Within SevenNet-0 (machine-learned potential), LaNb2Ru3 (space group P4/mmm) (+0.8% biaxial strain in the (100) plane) is found to have an energy relative to the unstrained cell of 0.957 meV/atom and a mean in-plane stress, positive in tension of 1.070 GPa.

Within DFT-r2SCAN, PtPdAgAl (space group P4mm) is found to have a resistivity from phonons at 300 K (in the basal plane) of 4.459 μΩ cm, a resistivity from phonons at 300 K (along c) of 3.560 μΩ cm, an electron-phonon coupling constant λ of 0.176 and an electrons' mean free path at 300 K of 29.76 nm.

Within SevenNet-l3i5+D3(BJ) (machine-learned potential), TiSb2O6F2 (space group P-3) is found to have a lowest optical phonon at the zone centre (negative if imaginary) of 72.79 cm⁻¹.

TaVO5 (space group P-1) was studied in DFT (LDA), where its computed smallest direct gap equals 1.790 eV.

Within MACE-MPA-0 (machine-learned potential), CsKH2 (space group R3m) (remark: without LO-TO splitting) is found to have a highest zone-center phonon frequency of 795 cm-1.

Within r2SCAN+D3(BJ), V2Ga (space group I4/mmm) (on the lattice of V2Al) (remark: doubtful) is found to have a Drude plasma energy (along c) of 2.107 eV.

Within DFT-PBEsol, Mg2RuCd (space group Imm2) (on the lattice of Mg2RuIn) is found to have an electron-phonon coupling constant λ of 0.376 and an electrons' mean free path at 300 K of 6.583 nm.

Within HSE06+BSE, Sc2S2O6ClF (space group Pm) is found to have a binding energy of the lowest direct exciton of 1.258 eV, an energy of the lowest bright exciton of 4.322 eV and a refractive index at 589 nm with excitons of 1.914.

MgHf4InN2 (space group P-6m2) was studied in DFT-r2SCAN, where its phonon-limited resistivity at 300 K equals 49 μΩ cm.

Within vdW-DF2, Ba2SrLa3N3O3 (space group Cm) is found to have a computed band gap of 1.4 eV.

V7Cr (space group P-4m2) was studied in DFT-r2SCAN, where its density equals 6.405 g/cm³, its mean distance to the nearest neighbour equals 2.420 Å, its lattice constant a equals 4.750 Å, its lattice constant c equals 4.695 Å, its mean distance from Cr to its 12 nearest neighbours equals 2.723 Å and its mean distance from V to its 12 nearest neighbours equals 2.695 Å.

Within DFT-r2SCAN, Ca4BiS2Br (space group I4/mmm) is found to have a static dielectric constant of 19.

4H hexagonal Ag (-2% biaxial strain in the (0001) plane) was studied in DFT-r2SCAN (remark: doubtful), where its energy relative to the unstrained cell equals 8.920 meV/atom.

CuGaI4 (space group I-4) was studied in DFT-PBEsol, where its volume equals 35 Å³/atom. As measured, CuGaI4 (I-4) has a volume of 35.91 Å³/atom (diffraction).

Ba4AuGa (space group P4/mmm) was studied in DFT-HSE06, where its shear modulus (Hill average) equals 9.41 GPa, its Young's modulus (Hill average) equals 23.47 GPa, its elastic constant C11 equals 38.72 GPa, its elastic constant C12 equals 8.10 GPa, its elastic constant C13 equals 7.85 GPa and its elastic constant C33 equals 20.12 GPa.

K6OPo2 (space group P-3m1) was studied in DFT-r2SCAN, where its hole mass (harmonic mean over directions) equals 0.948 m_e.

AgPdAl2 (space group Fm-3m) was studied in revTPSS, where its density of states within about 0.2 eV of the Fermi level equals 0.204 states/eV per atom.

BaZnOS (space group P6_3mc) was studied in BLYP (remark: doubtful: it includes the strain energy of another functional's geometry), where its formation energy equals -2.0 eV/atom.

Ti3MoCN3 (space group R3m) was studied in PET-MAD-S 1.6 (machine-learned potential), where its volume equals 10 Å³/atom.

CaIrRuGe2 (space group I-4m2) was studied in vdW-DF3-opt1, where its formation energy equals -0.6 eV/atom.

Within DFT-r2SCAN, Ta10MoW (space group C2/m) is found to have a density of states within about 0.4 eV of the Fermi level of 1.087 states/eV per atom.

Ca2Ni3P4 (space group P-4m2) was studied in PET-OMat-S (machine-learned potential), where its lowest optical phonon at the zone centre (negative if imaginary) equals 116.6 cm⁻¹.

Within r2SCAN+D3(BJ)-ATM+SOC, Ti4CN2 (space group I-4m2) is found to have a formation energy of -1.5 eV/atom.

monoclinic Y2O3 (+1.5% uniaxial strain along [100]) was studied in DFT-HSE06, where its computed smallest direct gap equals 5.828 eV, its energy relative to the unstrained cell equals 1.309 meV/atom and its uniaxial stress, positive in tension equals 2.056 GPa. As measured, unstrained Y2O3 (Ia-3) has a band gap of 5.6 eV (approximate).